* strontium zirconium hafnium oxide Sr4ZrHf3O12 [Pmmm, no. 47], at 2 GPa: r²SCAN (remark: doubtful) directionally averaged hole effective mass (harmonic mean) 1.244 m_e
* Ge5Si3 [R3m, no. 160]: GGA-PBEsol directionally averaged hole effective mass (harmonic mean) 0.112 m_e
* lead tin titanium oxide Pb3Sn2TiO9 [Pm, no. 6]: r²SCAN directionally averaged hole effective mass (harmonic mean) 0.837 m_e
* GeSc2Sb2Te7 [P3m1, no. 156]: DFT-LDA directionally averaged hole effective mass (harmonic mean) 0.280 m_e
* indium niobium carbide InNbC2 [P6_3mc, no. 186], (0001)-plane biaxial strain: -4.5%, cell clamped out of plane: GGA-PBEsol directionally averaged hole effective mass (harmonic mean) 0.830 m_e, ΔE vs. the undeformed cell 80.74 meV/atom, mean biaxial stress (tension positive) -20.65 GPa
* TiO2 (titanium(IV) oxide) [P6_222, no. 180]: GFN1-xTB (tight binding) (remark: doubtful) directionally averaged hole effective mass (harmonic mean) 2.647 m_e [lab value: TiO2 (anatase, I41/amd): hole mass 0.8 m_e (298 K)]
* GeBi3SbTe7 [P3m1, no. 156]: rVV10 directionally averaged hole effective mass (harmonic mean) 0.085 m_e
* anatase-type zirconium(IV) oxide, -3% isotropic strain within the (110) plane: r²SCAN (remark: doubtful) directionally averaged hole effective mass (harmonic mean) 1.760 m_e
* magnesium cadmium sulfide MgCdS2 [R3m, no. 160]: r²SCAN directionally averaged hole effective mass (harmonic mean) 0.518 m_e
* manganese bismuth telluride MnBi2Te4 [R-3m, no. 166]: rev-vdW-DF2 directionally averaged hole effective mass (harmonic mean) 0.267 m_e, maximum spin magnetic moment on a single atom 4.163 μB [lab value: ordered moment 4.04 μB (for Mn, 10 K, neutron powder diffraction)]
* Al4P3As [Amm2, no. 38]: GGA-PBE directionally averaged hole effective mass (harmonic mean) 0.306 m_e, polycrystalline shear modulus in the Voigt-Reuss-Hill approximation 45.22 GPa, Young's modulus (Voigt–Reuss–Hill average) 113.8 GPa, ν (Hill average) 0.259, H_V (empirical estimate) 6.829 GPa
* barium zirconium titanium oxide Ba2ZrTiO6 [P4/mmm, no. 123], at 16 GPa: GGA-PBEsol directionally averaged hole effective mass (harmonic mean) 1.167 m_e